First-principles data

- cubic sodium tetraselenophosphate: DFT-r2SCAN atomic volume 24 Å3/atom
- CuPt-ordered InGaSb₂: DFT-PBE atomic volume 34 Å3/atom
- hexagonal close-packed zirconium: DFT-PBEsol atomic volume 22 Å3/atom [observed: volume = 23.28 Å³/atom (diffraction)]
- SrPbRu₂O₆ (I4̄2m, No. 121), (110) biaxial strain, ε = +1%: MACE-MPA-0 (machine-learned potential) atomic volume 13 Å3/atom
- CoCuAl₂ (P4/mmm, No. 123): DFT-PBEsol atomic volume 12 Å3/atom
- Fe₃Pt₄Ni₅ (Pmmm, No. 47): DFT-PBEsol atomic volume 12 Å3/atom
- zirconium germanate (ZrGeO₄) (Cmmm, No. 65): DFT-PBEsol atomic volume 11 Å3/atom [observed: ZrGeO4 (I41/a): volume = 10.41 Å³/atom (diffraction)]
- Mg₂SSe (R3̄m, No. 166): PET-OMAD-S (machine-learned potential) atomic volume 19 Å3/atom